GaNbO4 in Cmmm | DD-RSH-CAM | calculated band gap E_g: 4.20 eV
Hf3Pt2NiGe3 in P3m1 | HSEsol+SOC | calculated band gap E_g: 0.96 eV
ordered Ir2Te1.25S1.75 in P1, biaxially strained by +2.4% in the (001) plane | DFT-PBEsol | calculated band gap E_g: 0.00 eV
Rb3FeH6 in Fm-3m | DFT-PBEsol | calculated band gap E_g: 0.00 eV
ordered Ga0.6Al0.4P0.8Sb0.2 in Imm2, +4.5% (001) biaxial strain, out-of-plane dimension fixed | evGW0@PBEsol | calculated band gap E_g: 1.36 eV
TiTaFeCo in F-43m, biaxially strained by -1% in the (001) plane | hybrid DFT (HSE06) (remark: doubtful) | calculated band gap E_g: 0.00 eV
ordered Cd0.5Zn0.5CuO2 in Pmm2, at the lattice parameters of MgCu2ZnO4 | rev-vdW-DF2 | calculated band gap E_g: 0.00 eV
MoCo4Al5 in P4/mmm, +2.4% (001) biaxial strain, out-of-plane dimension fixed | DFT (r2SCAN) | calculated band gap E_g: 0.00 eV
TiRu3 in Pm-3m | PBEsol+SOC | calculated band gap E_g: 0.00 eV
ordered In1.5Al1.5NAs2 in P3m1 | hybrid DFT (HSE06) | calculated band gap E_g: 0.00 eV
FeSi5 in I4/mcm, -1% biaxial strain in the (001) plane | r²SCAN+rVV10 | calculated band gap E_g: 0.00 eV
FeNiCu2 in P4mm | hybrid DFT (HSE06) | calculated band gap E_g: 0.00 eV
monoclinic CdSiO3, uniaxial strain ∥ [010]: +2%, transverse dimensions constant | hybrid DFT (HSE06) | calculated band gap E_g: 4.34 eV [measured: unstrained CdSiO3 (P21/c): band gap = 5.1 eV (powder, 10 K, synchrotron UV-VUV luminescence excitation edge)]
orthorhombic LaInO3 in Pnma | hybrid DFT (HSE06) | calculated band gap E_g: 4.30 eV
La2Ir3CuGa4 in P-4m2, biaxially strained by -2% in the (110) plane | optPBE-vdW | calculated band gap E_g: 0.00 eV
Na2H11PO8 in Pmn21, +3% uniaxial strain along [100] | HSE06+D3(BJ) | calculated band gap E_g: 7.12 eV
ordered Hg0.5Cd0.5Se0.5Te0.5 in Pmm2, ordering with Pmm2 symmetry, 67% of pairs unlike | DFT-PBEsol | calculated band gap E_g: 0.00 eV
BaPdS3 in P63/mmc | PBE0 | calculated band gap E_g: 1.56 eV
Pb4Sn2Se5Te in P3m1, at 6 GPa | DFT (r2SCAN) (remark: doubtful: the gap is so narrow that the bands may be crossed or inverted) | calculated band gap E_g: 0.04 eV
C2H8ClNOSi in P-1 | PBEsol+D3(BJ) | calculated band gap E_g: 4.91 eV
ordered Hf0.5Zr0.5V3Ge2 in Amm2, biaxially strained by +2.4% in the (001) plane | mBEEF | calculated band gap E_g: 0.00 eV
Ta2TiSiC4 in P3m1, biaxially strained by -2% in the (10-10) plane | PBEsol+DMFT | calculated band gap E_g: 0.00 eV
Ba3ZrTi2O9 in Amm2, at 6 GPa | evGW0@r²SCAN | calculated band gap E_g: 4.04 eV
Sc2Zn2O5 in P-3m1 | evGW0@r²SCAN | calculated band gap E_g: 4.54 eV